DFT results

| crystal | space group | case | theory | remark | result | experiment |
|---|---|---|---|---|---|---|
| Pb2MgSnSe4 | P2/m | +2.25% uniaxial strain along [010] | r2SCAN | - | average volume per atom 27 Å^3/atom | - |
| SrRuGe₃ | No. 107 | - | r2SCAN | - | average volume per atom 20 Å^3/atom | - |
| MgBe2S3 | Cc | - | HSE06+BSE | - | n at 589 nm including e–h interaction 2.360 | - |
| A-lanthanum(III) oxide | - | - | WC | - | average volume per atom 16 Å^3/atom | La2O3 (Ia-3): volume = 18.62 Å³/atom (diffraction) |
| InGaBP3 | P3m1 | -1% biaxial strain in the (0001) plane | HSE06 | - | average volume per atom 19 Å^3/atom | - |
| Al₃PAs₂ | No. 119 | pressurized to 1 GPa | vdW-DF3-opt1 | - | theoretical band gap Eg 1.5 eV | - |
| BaMn₂PbGe | No. 63 | - | PBEsol | not the ground state | bulk modulus B0 44 GPa | - |
| MgZn₄Se₂Te₃ | No. 160 | +2% [11̄00] uniaxial strain | rev-vdW-DF2 | - | theoretical band gap Eg 0.4 eV | - |
| WAl₂ | No. 63 | pressurized to 6 GPa | r²SCAN+rVV10+SOC | - | DOS near EF (about ±0.2 eV) 0.242 states/eV per atom | - |
| 2H-tantalum disulphide | - | - | r²SCAN+D3(BJ)-ATM | - | average volume per atom 19 Å^3/atom | volume = 19.18 Å³/atom (diffraction) |
| Bi₄P₂S₃ | No. 164 | - | LDA | - | bulk modulus B0 55 GPa | - |
| Ag₄CuIn | No. 156 | - | HSE06 | - | DOS near EF (about ±0.2 eV) 0.214 states/eV per atom | - |
| TaVPd₂Si₄ | No. 123 | - | LDA (VWN) | - | theoretical band gap Eg 0.0 eV | - |
| HfZrRh₂Sb₂ | No. 160 | - | r2SCAN | - | length of lattice vector a 4.439 angstrom; c-axis lattice parameter 21.75 angstrom; density 9.650 g/cc; average nearest-neighbor distance 2.707 angstrom | - |
| CoCu | Pm-3m | - | r²SCAN+rVV10 | - | DOS near EF (about ±0.2 eV) 0.843 states/eV per atom; mean Fermi velocity ⟨vF⟩ 3.841 10⁵ m/s; spin polarization P close to the Fermi level -65.42 %; max. atomic spin moment ms 1.840 Bohr magnetons | - |
| InGa₃P₃As | No. 156 | - | LDA | - | average volume per atom 22 Å^3/atom | - |
| CsLiSe | No. 187 | - | PET-OMAD-S (machine-learned potential) | - | bulk modulus B0 22 GPa | - |
| ScKTe₂ | No. 160 | - | SevenNet-0 (machine-learned potential) | - | average volume per atom 37 Å^3/atom | - |
| Pb₂Zn₃S₂Te₃ | No. 160 | - | r²SCAN+rVV10 | - | average volume per atom 30 Å^3/atom | - |
| full-Heusler TaFe₂Al | No. 225 | pressurized to 4 GPa | HSE06 | - | theoretical smallest valence-to-conduction band gap at the same k-point 1.823 eV | - |
| Ba4Pd2CuAuP4 | Imm2 | - | PET-OMat-S (machine-learned potential) | - | bulk modulus B0 60 GPa | - |
| TiRhNi₂ | No. 139 | - | SCAN+rVV10 | - | net magnetic moment μ 0.3 Bohr magnetons per atom | - |
| TiCoSi | No. 189 | -1.2% [112̄0] uniaxial strain | PBEsol | - | lowest zone-centre optic mode frequency (negative when imaginary) 99.11 cm^-1 | - |
| VRuIrPt | Pmmm | - | PBEsol | - | lowest zone-centre optic mode frequency (negative when imaginary) 54.22 cm^-1 | - |